compound	space group	case	method	E<sub>form</sub> [eV/atom]	measured
tetragonal GeV<sub>2</sub>S<sub>5</sub>	P-4m2	-	r²SCAN+rVV10	-0.91	-
tetragonal Ti<sub>7</sub>Si<sub>3</sub>	I4	-	r²SCAN	-0.60	-
Ac2Ni3O9	I23	-	r²SCAN	-1.95	-
Ta7BiP	C2/m	-	r²SCAN+rVV10	-0.28	-
BiCoGaO6	P21	-	r²SCAN+U+rVV10	-1.26	-
tetragonal CsFeO<sub>2</sub>	I-42d	-	r²SCAN+U	-1.78	-
HP3-SiS<sub>2</sub>	-	-	vdW-DF-cx	-0.67	SiS2 (Ibam): formation enthalpy -250 kJ/mol (298 K, thermochemical tables)
monoclinic InTi<sub>2</sub>RuO<sub>5</sub>	C2/m	-	r²SCAN+U	-2.28	-
monoclinic Mn<sub>7</sub>C	C2/m	-	r²SCAN	0.01	-
monoclinic ordered ZnZr<sub>0.5</sub>Ti<sub>0.5</sub>Te<sub>3</sub>	Pm	-	r²SCAN+rVV10	-0.74	-
tetragonal CsAg	I4<sub>1</sub>md	-	r²SCAN	0.19	-
NaLa2Cu3O6	P4/mmm	-	HSE	-1.89	-
trigonal Pt<sub>2</sub>Ga<sub>2</sub>Te<sub>5</sub>	P-3m1	-	r²SCAN+rVV10	-0.41	-
Sn2O4Se	Cm	-	r²SCAN+rVV10	-1.62	-
tetragonal Cu<sub>9</sub>Ta<sub>10</sub>F<sub>60</sub>	I4/m	-	r²SCAN+U	-2.97	-
La5YGe4	Cc	-	r²SCAN	-0.87	-
monoclinic Cr<sub>2</sub>Nb<sub>13</sub>O<sub>15</sub>	C2/m	-	r²SCAN	-2.15	-
monoclinic MgAl<sub>3</sub>GeN<sub>5</sub>	Pm	-	r²SCAN	-1.26	-
Tl5Si2	P-3m1	-	r²SCAN	0.05	-
monoclinic NaCa<sub>5</sub>Ni<sub>4</sub>O<sub>12</sub>	C2	-	r²SCAN+U	-2.08	-
monoclinic Bi<sub>2</sub>IrO<sub>5</sub>	C2/c	-	r²SCAN	-1.12	-
AlRhO3	R3c	no spin	r²SCAN+U	-2.16	-
hexagonal TiNb<sub>4</sub>Se<sub>8</sub>	P6<sub>3</sub>/mmc	-	r²SCAN+rVV10	-1.15	-
tetragonal Ta<sub>4</sub>Cr<sub>5</sub>B<sub>8</sub>	I4/m	-	r²SCAN	-0.49	-